Simulation summary

| crystal | space group | system | functional | remark | result | lab value |
|---|---|---|---|---|---|---|
| ordered ScSb0.5As0.5 | R-3m | - | r²SCAN | - | net magnetic moment μ 0.00 μB per atom | - |
| Mg2NiO4 | Cmmm | ion: Cu, by: interstitial, directions: 1 | HSE06 (on a learned potential's structures, which DFT didn't relax again where its forces were small, with any size correction from that potential's own relaxations, and in HSE06's lattice) | here with no correction for the supercell's size | HSE06 migration barrier of interstitial Cu along the lowest-energy path 0.3 eV | - |
| AlAs | P42/mnm | - | r²SCAN | - | formation enthalpy -0.55 eV atom⁻¹ | AlAs (F-43m): formation enthalpy -116.32 kJ/mol (298.15 K) |
| SrAu2O4 | I41/a | - | HSEsol | - | average volume per atom 13.6 Å^3/atom | volume 13.88 Å³/atom (diffraction) |